Computed values

| formula | symmetry | system | theory | result | experiment |
|---|---|---|---|---|---|
| MoIrSi | Pnma | lattice parameters set to MoCoSi values | DFT-PBEsol | calculated energy gap 0.0 eV | - |
| TeAs2 | P-3m1 | +0.75% axial strain in the [1-100] direction | SCAN+rVV10 | calculated energy gap 0.0 eV | - |
| In4AlN4Sb | R3m | +1% isotropic strain within the (0001) plane | DFT (LDA) | density of electronic states g(E) within roughly 0.2 eV on either side of the Fermi level 0.157 states/eV per atom | - |
| InMnGaBr6 | P312 | - | DFT-HSE06 | maximum atom-resolved spin moment 4.532 μB | - |
| SbTiO3 | R3m | - | MS2 | density of electronic states g(E) within roughly 0.2 eV on either side of the Fermi level 0.727 states/eV per atom; spin polarisation in the vicinity of the Fermi level 98.92 %; maximum atom-resolved spin moment 0.892 μB | - |
| GeBi2Te4 | I-4m2 | - | optB88-vdW | atomic volume 35 Å³/atom | GeBi2Te4 (R-3m): volume = 29.61 Å³/atom (diffraction) |
| Mn2FeAl3 | P4/mmm | - | PBEsol+DMFT | largest lasting magnetic moment of any d shell in the paramagnetic regime 2.115 μB; max. d-shell μ_inst 2.660 μB | - |
| PbHgZn2Te2Se2 | P1 | - | DFT-PBEsol | m_e* 0.24 m_0 | - |
| IrAuS4 | P2/m | +0.75% isotropic strain within the (001) plane | DFT-PBEsol | calculated energy gap 0.3 eV | - |
| BaMn2PSb | I4mm | NSP calculation | DFT-PBEsol | density of electronic states g(E) within roughly 0.4 eV on either side of the Fermi level 1.247 states/eV per atom; energy referenced to the solution from a ferromagnetic initial guess 212.9 meV per Mn atom | - |
| SnGe4Se3Te2 | I4mm | - | DFT-PBEsol | calculated energy gap 0.2 eV | - |
| C9Si7 | P3m1 | - | DFT-r2SCAN | calculated energy gap 0.0 eV | - |